Calculated properties

According to DFT-r2SCAN, MgCsSbBr6 (No. 149) has a calculated minimum vertical band gap of 3.419 eV. According to DFT-PBEsol, Ta2MgO6 (No. 136) (+3% equibiaxial strain in (001)) has a calculated minimum vertical band gap of 2.811 eV. In the lab, unstrained Ta2MgO6 (P42/mnm) shows a band gap of 4.28 eV (absorption edge in optical transmission). At the PBE0 level, BeCaF4 (No. 88) (+3.6% [110]/[001] shear strain) shows a calculated minimum vertical band gap of 11.14 eV, an energy relative to the unstrained structure of 1.880 meV/atom and a shear stress σs of 1.522 GPa. According to DFT-HSE06, CrLu2O6 (No. 121) (+1.5% [110]/[001] shear strain) has a calculated minimum vertical band gap of 3.843 eV.